Calculated properties

Q: What does DFT (PBEsol) give for Cs2PbZn2S4 (C2/m)?
A: The theoretical smallest direct gap is 1.785 eV.

Task: estimate the optB86b-vdW result for orthorhombic NiHfSi₂ (Cmcm) (remark: doubtful: it includes the strain energy of another functional's geometry).
Answer: formation energy -0.65 eV/atom

Task: estimate the DFT (PBEsol) result for tetragonal GaHg₂NaS₄ (I4̄2m) ((001) plane strained biaxially by +1.5%).
Answer: theoretical smallest direct gap 0.656 eV

Q: What does r2SCAN meta-GGA give for tetragonal GaCa₂NaO₄ (I4̄2m)?
A: The mean electron effective mass is 0.40 m_e.

Task: estimate the r²SCAN+rVV10 result for trigonal SnGeSe₃ (P3̄1m).
Answer: density of states within about 0.2 eV of the Fermi level 0.400 states/eV per atom

Q: What does HSE06 hybrid DFT give for wolframite-type MoNiO₄ (+0.8% strain applied along the [010] axis)?
A: The theoretical band gap is 3.13 eV.
In experiments on unstrained MoNiO4 (P2/c), the band gap is 1.7 eV (polycrystal, 295 K, optical reflectance edge).

Task: estimate the optB88-vdW result for trigonal ordered W₀.₅Mo₀.₅O₃ (P3m1) (P3m1-ordered, unlike-pair fraction 67%) (remark: doubtful: it includes the strain energy of another functional's geometry).
Answer: formation energy -2.25 eV/atom

Q: What does RPA@r²SCAN give for monoclinic Li₂MgSiS₄ (C2) (remark: doubtful: it includes the strain energy of another functional's geometry)?
A: The energy relative to the I-42m order is -8.473 meV/atom.